Computed values

[r²SCAN+D4] wolframite-type MgWO4: lattice constant a = 4.671 Å, length of lattice vector b = 5.669 Å, c-axis length = 4.912 Å, unit-cell angle β = 90.47 deg; vs observed: a = 4.689, b = 5.675, c = 4.928 Å (wolframite, powder x-ray diffraction, on the paper's own axes)
[PBEsol] YAu3 (space group Pmmn, orthorhombic): lattice constant a = 4.966 Å, length of lattice vector b = 6.064 Å, c-axis length = 5.086 Å
[PBE] Hf3Si2 (space group P4/mbm): lattice constant a = 7.030 Å, c-axis length = 3.670 Å; vs observed: a = 7 Å (U3Si2 type)
[B3LYP] 1T-TiS2 (space group P-3m1) (remark: it relaxed far from the starting structure): lattice constant a = 3.473 Å, c-axis length = 10.315 Å; vs observed: a = 3.4, c = 5.7 Å (1T)
[r²SCAN0] Cs (space group Fm-3m): lattice constant a = 7.945 Å
[revTPSS] ThCr2Si2-type LaPd2As2: lattice constant a = 4.278 Å, c-axis length = 10.439 Å
[r²SCAN+D4] sanbornite (BaSi2O5): lattice constant a = 13.519 Å, length of lattice vector b = 7.675 Å, c-axis length = 4.605 Å; vs observed: a = 13.512, b = 7.69, c = 4.634 Å (diffraction, on the paper's own axes)
[OFR2] stannite Cu2CdSnSe4 (space group I-42m): lattice constant a = 5.806 Å, c-axis length = 11.394 Å; vs observed: a = 5.832 Å (tetragonal)